Compound & Symmetry & Case & Method & Remark & Result & experimental value \\
\hline
tetragonal TiTaSi & P4/nbm & (2,2) superlattice & PBEsol+SOC & - & density of states within about 0.4 eV of the Fermi energy 0.582 states/eV per atom & - \\
orthorhombic W4TaZrHf2Si4 & Aem2 & (2,2) superlattice & DFT (PBEsol) & - & density of states within about 0.4 eV of the Fermi energy 0.657 states/eV per atom & - \\
orthorhombic Re2S2TeSe & Imm2 & (1,1) superlattice & DFT (PBEsol) & - & density of states within about 0.4 eV of the Fermi energy 0.188 states/eV per atom & - \\
LaAg2Al2 & I4/mmm & - & SCAN & - & density of states within about 0.4 eV of the Fermi energy 0.594 states/eV per atom & - \\
hexagonal Sn2Ni3Cu3 & P-6m2 & (1,1) superlattice & LAK & - & density of states within about 0.4 eV of the Fermi energy 0.514 states/eV per atom & - \\
orthorhombic Al2PtCuCo & Pmn2_1 & (2,2) superlattice & TPSS & - & density of states within about 0.4 eV of the Fermi energy 0.538 states/eV per atom & - \\
tetragonal NiPt2 & I4/mmm & - & DFT (PBEsol) & - & density of states within about 0.4 eV of the Fermi energy 1.462 states/eV per atom; spin polarization near E_F -28.30 %; largest atomic spin magnetic moment 0.758 μB; m_L (most magnetic element) 0.021 μB & - \\
orthorhombic W4B3C3 & Amm2 & (1,1) superlattice & WC & doubtful: the cells may differ in a second way, such as a distortion that only some of them made, so their differences needn't come from the stated change & density of states within about 0.4 eV of the Fermi energy 0.368 states/eV per atom & - \\
orthorhombic Y2La2GePTe2 & Cmmm & (3,3) superlattice & HSE06 hybrid DFT & - & density of states within about 0.4 eV of the Fermi energy 0.245 states/eV per atom & - \\
monoclinic RhTi2 & C2/m & - & HSE06 hybrid DFT & - & density of states within about 0.4 eV of the Fermi energy 0.635 states/eV per atom & - \\
AlB2-type CrB2 & P6/mmm & - & r2SCAN meta-GGA & - & density of states within about 0.4 eV of the Fermi energy 0.399 states/eV per atom; spin polarization near E_F 62.32 %; largest atomic spin magnetic moment 2.076 μB & ordered moment = 0.5 μB (hexagonal C32 (AlB2-type), single crystal, for Cr, neutron scattering) \\
hexagonal Ru3Ir3Nb2 & P-6m2 & (1,1) superlattice & HISS+SOC & - & density of states within about 0.4 eV of the Fermi energy 0.573 states/eV per atom & - \\
monoclinic Nb4ZrHfN2 & P2_1/m & (2,2) superlattice & MS-PBEl & - & density of states within about 0.4 eV of the Fermi energy 0.776 states/eV per atom & - \\
orthorhombic CuBaSi2 & Cmcm & - & r2SCAN meta-GGA & - & density of states within about 0.4 eV of the Fermi energy 0.410 states/eV per atom & - \\
ZrCr2Se & Cmcm & - & BEEF-vdW & not the ground state; doubtful & density of states within about 0.4 eV of the Fermi energy 0.778 states/eV per atom & - \\
tetragonal Co2DyBC & I4mm & - & DFT (PBEsol) & - & density of states within about 0.4 eV of the Fermi energy 1.219 states/eV per atom; spin polarization near E_F -68.46 %; largest atomic spin magnetic moment 4.738 μB & - \\
Ba2MgZnN & P4/mmm & - & EV93 & - & density of states within about 0.4 eV of the Fermi energy 0.675 states/eV per atom & - \\
tetragonal NiPt3Fe2 & P4/mmm & - & AM05 & - & density of states within about 0.4 eV of the Fermi energy 1.155 states/eV per atom; spin polarization near E_F -30.76 %; largest atomic spin magnetic moment 2.919 μB & - \\
orthorhombic La4GePTe2 & Cmmm & - & rVV10 & - & density of states within about 0.4 eV of the Fermi energy 0.396 states/eV per atom & - \\
Pt4Ag2InGa & P4/mmm & 1 + 1 superlattice & r2SCAN meta-GGA & - & density of states within about 0.4 eV of the Fermi energy 0.255 states/eV per atom & - \\
orthorhombic Pt3Al3Nb2 & Pmmm & (1,1) superlattice & r2SCAN meta-GGA & - & density of states within about 0.4 eV of the Fermi energy 0.678 states/eV per atom & - \\
tetragonal AuBaP & I-4m2 & - & r2SCAN meta-GGA & - & density of states within about 0.4 eV of the Fermi energy 0.222 states/eV per atom & - \\
tetragonal Cu2PdPtCo2 & P-4m2 & - & r2SCAN meta-GGA & - & density of states within about 0.4 eV of the Fermi energy 1.234 states/eV per atom; spin polarization near E_F -80.14 %; largest atomic spin magnetic moment 2.120 μB & - \\
tetragonal Ga2Al2Co3Mn & P4mm & (2,2) superlattice & DFT (PBEsol) & - & density of states within about 0.4 eV of the Fermi energy 0.528 states/eV per atom; spin polarization near E_F -4.20 %; largest atomic spin magnetic moment 2.182 μB; magnetocrystalline anisotropy energy (positive for an easy axis) 0.062 meV/atom; magnetocrystalline anisotropy constant K (K > 0 for an easy axis) 0.848 MJ/m³; m_L (most magnetic element) 0.030 μB & - \\
Zr6MnInBi & P-6 & - & DFT (PBEsol) & - & density of states within about 0.4 eV of the Fermi energy 1.058 states/eV per atom & - \\
HfTiPd6 & P4/mmm & 2 + 2 superlattice & HSE06 hybrid DFT & - & density of states within about 0.4 eV of the Fermi energy 0.420 states/eV per atom & - \\
A15 AlNb3 & Pm-3n & - & HSE06 hybrid DFT & - & density of states within about 0.4 eV of the Fermi energy 0.955 states/eV per atom & - \\
orthorhombic Al2PdLa & Cmcm & - & DFT (PBEsol) & - & density of states within about 0.4 eV of the Fermi energy 0.786 states/eV per atom & - \\
tetragonal Pd2LaSbP & P4/nmm & - & HISS+SOC & - & density of states within about 0.4 eV of the Fermi energy 0.278 states/eV per atom & - \\
cubic Fe3Si & Pm-3n & - & DFT-LDA & - & density of states within about 0.4 eV of the Fermi energy 0.945 states/eV per atom; spin polarization near E_F 9.05 %; largest atomic spin magnetic moment 1.811 μB; magnetocrystalline anisotropy energy (positive for an easy axis) 0.000 meV/atom; magnetocrystalline anisotropy constant K (K > 0 for an easy axis) 0.000 MJ/m³; m_L (most magnetic element) 0.041 μB & Fe3Si (D0_3 (AlFe3 type), Fm-3m): magnetic anisotropy constant = 0.0108 MJ/m³ (0 K); Fe3Si (Fm-3m): ordered moment = 2.4 μB (for Fe) \\
tetragonal Cu2MgSr & P4/mmm & - & SCAN+rVV10 & - & density of states within about 0.4 eV of the Fermi energy 0.430 states/eV per atom & - \\
cubic Ta & Im-3m & - & WC & - & density of states within about 0.4 eV of the Fermi energy 1.365 states/eV per atom & - \\